{"formula": "V5Mo", "sg": "Cmmm", "xc": "r²SCAN+rVV10", "computed bandgap energy [eV]": 0.00}
{"formula": "Sn2OFBr", "sg": "Cmme", "case": "+1.8% shear, axes [010] and [001]", "xc": "DFT (r2SCAN)", "computed bandgap energy [eV]": 2.01}
{"formula": "HfSn2PtS8", "sg": "C2/m", "case": "+3% biaxial strain in the (100) plane, other dimensions held", "xc": "BEEF-vdW", "computed bandgap energy [eV]": 0.73}
{"formula": "YZr3Al8", "sg": "R3m", "xc": "hybrid DFT (HSE06)", "computed bandgap energy [eV]": 0.00}
{"formula": "NbO", "sg": "Pm-3m", "case": "pressure: 10 GPa", "xc": "BEEF-vdW", "computed bandgap energy [eV]": 0.00, "measured": "NbO (Pm-3m) at ambient pressure: band gap = 0 eV (a metal, no gap)"}
{"formula": "ordered Si0.5Ge0.25Sn0.25", "sg": "Pmm2", "xc": "HISS", "remark": "doubtful", "computed bandgap energy [eV]": 0.36}
{"formula": "CaCo2BP", "sg": "I4mm", "xc": "r²SCAN+rVV10", "computed bandgap energy [eV]": 0.00}
{"formula": "quaternary Heusler MnCoNiSn", "case": "(001) plane strained biaxially by +1%", "xc": "HISS", "computed bandgap energy [eV]": 0.00}
{"formula": "Ti4MoPd3", "sg": "P4/mmm", "xc": "hybrid DFT (HSE06)", "computed bandgap energy [eV]": 0.00}
{"formula": "ordered In0.25Ga0.5Al0.25P", "sg": "P-4m2", "case": "(001) plane strained biaxially by -0.5%", "xc": "hybrid DFT (HSE06)", "computed bandgap energy [eV]": 2.19}
{"formula": "α-HgS", "case": "(0001) in-plane biaxial strain of +3%, no out-of-plane cell relaxation", "xc": "r²SCAN+D3(BJ)", "remark": "doubtful: two programs disagree under rev-vdW-DF2", "computed bandgap energy [eV]": 1.92, "measured": "unstrained HgS (P3221): band gap = 2.27 eV (roughly, an optical gap, at an unstated temperature)"}
{"formula": "BaGaBO3F2", "sg": "P63/m", "xc": "hybrid DFT (HSE06)", "computed bandgap energy [eV]": 7.21}
{"formula": "hexagonal Na3Sb", "sg": "P63/mmc", "case": "at 8 GPa", "xc": "GW (G₀W₀@HSE06)", "computed bandgap energy [eV]": 2.25, "measured": "Na3Sb (hexagonal, P63/mmc): band gap = 1.1 eV (n-type photocathode)"}
{"formula": "Sr3V2O8", "sg": "R-3m", "case": "(10-10) plane strained biaxially by -3%", "xc": "DFT-PBEsol", "computed bandgap energy [eV]": 3.61, "measured": "unstrained Sr3V2O8 (rhombohedral, R-3m): optical gap = 3.85 eV (fundamental absorption boundary, optical absorption)"}
{"formula": "TiSi2C3", "sg": "P3m1", "case": "at 10 GPa", "xc": "hybrid DFT (HSE06)", "computed bandgap energy [eV]": 1.65}
{"formula": "ordered AlP0.5Sb0.5", "sg": "P3m1", "xc": "hybrid DFT (HSE06)", "computed bandgap energy [eV]": 0.93}